{"formula": "Na4SnS4 (sodium orthothiostannate)", "sg": "P-421c", "case": "+2% axial strain in the [110] direction", "xc": "DFT (PBE)", "strain averaged over the two transverse directions [%]": -0.346}
{"formula": "SnHgSeTe", "sg": "Pm", "case": "biaxially strained by +0.8% in the (100) plane", "xc": "rVV10", "largest Te–ligand distance in the first coordination shell [Å]": 3.410, "strain perpendicular to the (100) plane [%]": -0.822}
{"formula": "Cs2CuF6", "sg": "Fm-3m", "case": "-1.5% biaxial strain in the (001) plane", "xc": "PET-OMat-S (machine-learned potential)", "volume per atom [Å³ per atom]": 20.8, "observed": "unstrained Cs2CuF6 (Fm-3m): volume = 19.41 Å³/atom (diffraction)"}
{"formula": "Ge3C", "sg": "P3m1", "case": "biaxially strained by +1.6% in the (0001) plane", "xc": "DFT (r2SCAN)", "calculated VBM–CBM gap [eV]": 0.00}
{"formula": "HgZnSe2", "sg": "R3m", "case": "+2.4% equibiaxial strain in (11-20), other strain components zero", "xc": "DFT (PBE)", "calculated VBM–CBM gap [eV]": 0.00}
{"formula": "Mg5LaY4", "sg": "P4/mmm", "xc": "PET-OMAD-S (machine-learned potential)", "bulk modulus B_0 [GPa]": 39}
{"formula": "CuAu-ordered Ga2PAs", "case": "biaxially strained by -0.5% in the (001) plane", "xc": "DFT (PBE)", "lattice parameter along the a axis [Å]": 3.957, "lattice parameter c [Å]": 5.647, "mass density [g/cm³]": 4.608, "average distance from each atom to its closest neighbor [Å]": 2.416, "shortest bond length from P to its first coordination sphere [Å]": 2.401, "largest P–ligand distance in the first coordination shell [Å]": 2.401}
{"formula": "In2GaN3", "sg": "P3m1", "case": "shear strain of +1.5% between the [1-100] and [0001] directions", "xc": "PBE0@PBE", "calculated smallest direct gap [eV]": 1.725}